Calculated properties

| compound | space group | case | functional | remark | result | experimental value |
|---|---|---|---|---|---|---|
| Al4ZnNi2Ti | I4/mmm | Sc at the Ti position, 1 out of 4 | DFT (LDA) | - | average DOS within approximately ±0.4 eV of the Fermi level 0.442 states/eV per atom | - |
| SnHfSe4 | P-1 | - | optB86b-vdW | - | average DOS within approximately ±0.4 eV of the Fermi level 0.307 states/eV per atom | - |
| NiIr3Fe4 | C2/m | Co at the Ir position (next to 8 Fe and 4 Ni), 1 out of 12 | DFT-PBEsol | not the ground state | average DOS within approximately ±0.4 eV of the Fermi level 1.247 states/eV per atom; degree of spin polarisation around EF 9.84 %; total magnetic moment per cell 37.03 μB; largest atomic spin magnetic moment 2.221 μB | - |
| ZrTiSe4 | P2/m | - | r²SCAN+D3(BJ) | - | average DOS within approximately ±0.4 eV of the Fermi level 0.183 states/eV per atom | - |
| CaPt5Sb | P-1 | - | optPBE-vdW | - | average DOS within approximately ±0.4 eV of the Fermi level 0.629 states/eV per atom | - |
| Al2Ru3Nb | P4/mmm | Ga at the Al position, 1 out of 8 | DFT-r2SCAN | - | average DOS within approximately ±0.4 eV of the Fermi level 0.408 states/eV per atom | - |
| Zn4Au3RhLa2 | P-4m2 | neutral Zn-on-Au antisite (4-fold site), 30 atoms per supercell | BEEF-vdW | - | average DOS within approximately ±0.4 eV of the Fermi level 0.634 states/eV per atom | - |
| CdYbGe | P31m | Hg at the Cd position, 1 out of 9 | DFT-PBEsol | doubtful: two programs disagree under PBEsol | average DOS within approximately ±0.4 eV of the Fermi level 3.259 states/eV per atom | - |
| Ga4Pd2RuCa | R-3m | neutral Ga-on-Pd antisite, 32 atoms per supercell | rev-vdW-DF2 | - | average DOS within approximately ±0.4 eV of the Fermi level 0.371 states/eV per atom | - |
| Sr4IrPt3Si4 | I-42m | - | DFT-r2SCAN | - | average DOS within approximately ±0.4 eV of the Fermi level 0.472 states/eV per atom | - |
| Al3Pd2IrY3 | P31m | neutral Y-on-Al antisite, 27 atoms per supercell | SCAN+rVV10 | - | average DOS within approximately ±0.4 eV of the Fermi level 0.674 states/eV per atom | - |
| Ag3Al5 | P1 | neutral Al vacancy (site 3 of 5), 32-atom cell | DFT-r2SCAN | doubtful | average DOS within approximately ±0.4 eV of the Fermi level 0.325 states/eV per atom | - |
| HfZrSe3Te | P-3m1 | - | r²SCAN+D3(BJ) | - | average DOS within approximately ±0.4 eV of the Fermi level 0.186 states/eV per atom | - |
| yttrium nickelate | Pnma | Cr at the Y position, 1 out of 8 | DFT-PBEsol | - | average DOS within approximately ±0.4 eV of the Fermi level 0.341 states/eV per atom; degree of spin polarisation around EF 4.68 %; total magnetic moment per cell 9.188 μB; largest atomic spin magnetic moment 2.232 μB | - |
| AgY2Mg | Fm-3m | Pt at the Ag position, 1 out of 8 | DFT-HSE06 | - | average DOS within approximately ±0.4 eV of the Fermi level 0.663 states/eV per atom | - |
| Al4Cu3AgTi4 | Amm2 | - | r²SCAN+rVV10 | - | average DOS within approximately ±0.4 eV of the Fermi level 0.511 states/eV per atom; degree of spin polarisation around EF -1.19 %; largest atomic spin magnetic moment 1.198 μB | - |
| MnP-type platinum monosilicide | - | Ag at the Si position, 1 out of 16 | r²SCAN+rVV10 | - | average DOS within approximately ±0.4 eV of the Fermi level 0.206 states/eV per atom | - |
| VMnRbBr6 | P312 | neutral H at an interstitial site, 27 atoms per supercell | r²SCAN+rVV10 | doubtful: the cells may be in different spin or electronic states, so their differences needn't come from the stated change | average DOS within approximately ±0.4 eV of the Fermi level 0.201 states/eV per atom | - |
| Co2Np | Fd-3m | - | DFT (LDA) | - | average DOS within approximately ±0.4 eV of the Fermi level 2.115 states/eV per atom; degree of spin polarisation around EF 40.90 %; largest atomic spin magnetic moment 2.077 μB | ordered moment 0.5 μB (powder, for Np, 5 K, polarized neutron diffraction at 60 kOe) |
| L12 Pd3Yb | - | - | DFT (LDA) | - | average DOS within approximately ±0.4 eV of the Fermi level 0.786 states/eV per atom | - |
| Sn2PtSc6 | P31m | Ga at the Sn position, 1 out of 12 | DFT-HSE06 | - | average DOS within approximately ±0.4 eV of the Fermi level 0.779 states/eV per atom | - |
| InCuNiHf | F-43m | Ti at the Hf position, 1 out of 8 | HSE12 | - | average DOS within approximately ±0.4 eV of the Fermi level 0.235 states/eV per atom | - |
| TaNb7As2P6 | Cm | neutral P vacancy (site 1 of 6), 32-atom cell | HISS | - | average DOS within approximately ±0.4 eV of the Fermi level 0.231 states/eV per atom | - |
| Ru2LaSrGe2 | P4mm | - | DFT (LDA) | - | average DOS within approximately ±0.4 eV of the Fermi level 0.658 states/eV per atom | - |